Compound & Space group & Theory & Remark & Result & measured \\
\hline
monoclinic CsCrUO$_6$(OH)·H$_2$O & P2$_1$/c & HSE06 & - & calculated minimum direct energy gap 3.89 eV; calculated band gap with SOC 3.76 eV; calculated smallest direct gap including spin–orbit coupling (SOC) 3.76 eV & - \\
cubic ytterbium monoxide & Fm$\bar{3}$m & HSE06 & - & calculated minimum direct energy gap 0.74 eV; calculated band gap with SOC 0.00 eV & YbO (Fm-3m): band gap = 0.25 eV (film, optical absorption) \\
CuP3O9 & P212121 & HSE06 & - & calculated minimum direct energy gap 2.47 eV & - \\
C12H8CoN4O2 & P21/c & HSE06 & - & calculated minimum direct energy gap 2.97 eV & - \\
Fr2U3S6 & C2/m & HSE06 & - & calculated minimum direct energy gap 0.47 eV & - \\
trigonal Sn$_2$Bi$_2$Te$_5$ & P$\bar{3}$m1 & HSE06 & - & calculated minimum direct energy gap 0.70 eV; calculated band gap with SOC 0.00 eV & - \\
monoclinic Cr$_{11}$K$_3$S$_{18}$ & C2/m & HSE06 & - & calculated minimum direct energy gap 2.31 eV & - \\
trigonal TcTl$_2$Cl$_6$ & P$\bar{3}$m1 & HSE06 & - & calculated minimum direct energy gap 3.02 eV & - \\
K3Pm2SmO6 & C2/m & HSE06 & 4f levels left out & calculated minimum direct energy gap 5.33 eV & - \\
trigonal GaSiSe$_3$ & P$\bar{3}$1m & HSE06 & - & calculated minimum direct energy gap 1.98 eV; calculated band gap with SOC 1.57 eV & - \\
orthorhombic FeAc$_3$O$_6$ & Cmc2$_1$ & HSE06 & - & calculated minimum direct energy gap 4.55 eV; calculated band gap with SOC 4.22 eV & - \\
K2MgMnF6 & P4/mmm & HSE06 & - & calculated minimum direct energy gap 5.77 eV & - \\
monoclinic FeNaN & P2$_1$/c & HSE06 & - & calculated minimum direct energy gap 2.48 eV & - \\
cubic Ga$_2$In$_6$PtO$_8$ & Fm$\bar{3}$m & GW (G0W0@r2SCAN) & - & calculated minimum direct energy gap 1.78 eV; Z$_{VBM}$ 0.77; quasiparticle renormalization factor Z at the CBM 0.81; calculated band gap with SOC 1.67 eV; calculated smallest direct gap including spin–orbit coupling (SOC) 1.67 eV & - \\
monoclinic C$_9$H$_{16}$O$_3$ & P2$_1$ & HSE06 & - & calculated minimum direct energy gap 6.47 eV; calculated band gap with SOC 6.47 eV & - \\
orthorhombic CdRa$_2$As$_2$ & Cmc2$_1$ & HSE06 & - & calculated minimum direct energy gap 0.73 eV; calculated band gap with SOC 0.65 eV; calculated smallest direct gap including spin–orbit coupling (SOC) 0.65 eV & - \\